{"formula": "YAg2", "sg": "P6/mmm", "case": "on the lattice of YGa2", "xc": "r²SCAN", "remark": "without LO-TO splitting", "highest optical phonon frequency at Γ [cm⁻¹]": 307}
{"formula": "Au4InSb", "sg": "R3", "xc": "PET-OMat-S (machine-learned potential)", "remark": "without LO-TO splitting", "highest optical phonon frequency at Γ [cm⁻¹]": 161}
{"formula": "HfZrTi2Se8", "sg": "Pmm2", "xc": "MACE-MPA-0+D3(BJ) (machine-learned potential)", "remark": "without LO-TO splitting", "highest optical phonon frequency at Γ [cm⁻¹]": 257}
{"formula": "YNbO2Se2", "sg": "P-4m2", "xc": "SevenNet-l3i5 (machine-learned potential)", "remark": "doubtful: it relaxed to a cell whose proportions differ from the given one's by over 8%; without LO-TO splitting", "highest optical phonon frequency at Γ [cm⁻¹]": 334}
{"formula": "CaOsO2Se", "sg": "P4/mmm", "xc": "SevenNet-0 (machine-learned potential)", "remark": "without LO-TO splitting", "highest optical phonon frequency at Γ [cm⁻¹]": 587}
{"formula": "Si3Ge7", "sg": "Cm", "xc": "PET-MAD-S 1.6 (machine-learned potential)", "remark": "without LO-TO splitting", "highest optical phonon frequency at Γ [cm⁻¹]": 469}
{"formula": "epsilon-FeSi", "sg": "P2_13", "case": "-3% uniaxial strain along [001], other dimensions held", "measured": "unstrained FeSi (cubic B20, P213): highest zone-centre phonon = 436 cm⁻¹ (Raman scattering)", "xc": "SevenNet-0 (machine-learned potential)", "remark": "without LO-TO splitting", "highest optical phonon frequency at Γ [cm⁻¹]": 416}
{"formula": "Mg2PdZn", "sg": "P4/mmm", "case": "-1% uniaxial strain along [110]", "xc": "PBE", "remark": "without LO-TO splitting", "highest optical phonon frequency at Γ [cm⁻¹]": 300}